Computed values

Ni5Pd4 (Immm)
functional: DFT-r2SCAN
mass per unit volume: 10.34 g cm⁻³
formation energy ΔEcp relative to the most competing phases: 38 meV per atom
E_coh per atom: 4.38 eV atom⁻¹
density of states at the Fermi level: 0.86 per eV per atom

GaCuSiTe4 (I-4)
functional: r2SCAN+rVV10
formation energy ΔEcp relative to the most competing phases: 20 meV per atom
E_coh per atom: 3.34 eV atom⁻¹

orthorhombic CoMnGe, (112) slab
functional: DFT-r2SCAN
specific surface energy: 1.62 J m⁻²

InHfB (P-3m1)
functional: r2SCAN+rVV10
cell volume per atom: 16.1 Å3/atom

diantimony trioxide (Sb2O3) (Pnma)
functional: DFT-HSE06
theoretical minimum direct band gap: 4.22 eV
theoretical band gap with SOC: 4.09 eV
observed: Sb2O3 (Fd-3m): optical gap = 4.0 eV (roughly, for indirect transitions, at an unstated temperature, by optical measurements); Sb2O3 (Pccn): band gap = 3.32 eV (powder, UV-Vis diffuse reflectance)

SnTi16Sr15O48 (I4mm)
functional: DFT-r2SCAN
magnetization M: 0.00 μB per atom

RbNa2Li9Si12O30 (C2/m)
functional: r2SCAN+rVV10
cell volume per atom: 12.4 Å3/atom

Co2GaAl (Fm-3m)
functional: DFT-r2SCAN
magnetization M: 0.00 μB per atom